Calculated properties

formula  symmetry  case  measured  method  result
rock-salt zirconium monocarbide  -  uniaxial strain ∥ [111]: +2%  unstrained ZrC (Fm-3m): volume 12.98 Å³/atom (298 K, diffraction)  DFT (PBEsol)  volume per atom 12.9 A^3/atom
In1 N4 Sc2 Y1  Pmm2  under biaxial strain of +2% in the (010) plane  -  SCAN0  computed minimum direct band gap 2.736 eV
Mg2Ge3O8  C2/m  -  -  DFT (r2SCAN)  ε<sub>s</sub> 9.3
Gd1 In2 N6 Sc3  P3m1  -  -  hybrid DFT (HSE06)  CBM effective mass 0.36 m0
Ge3 Y1  Cmcm  +2% uniaxial deformation along [010], cell otherwise fixed  -  DFT (PBEsol)  computed bandgap energy 0.00 eV
Ca2 Ge1 Sn1 Zn2  P-6m2  -  -  hybrid DFT (HSE06)  bulk modulus 48 GPa
Au2 Cs1 F3  Immm  -  -  vdW-DF3-opt2  computed bandgap energy 0.00 eV
silicon dioxide  Ibam  uniaxial strain ∥ [100]: -2.4%  unstrained SiO2 (P3121): volume 12.62 Å³/atom (diffraction)  Tersoff (force field)  volume per atom 14.1 A^3/atom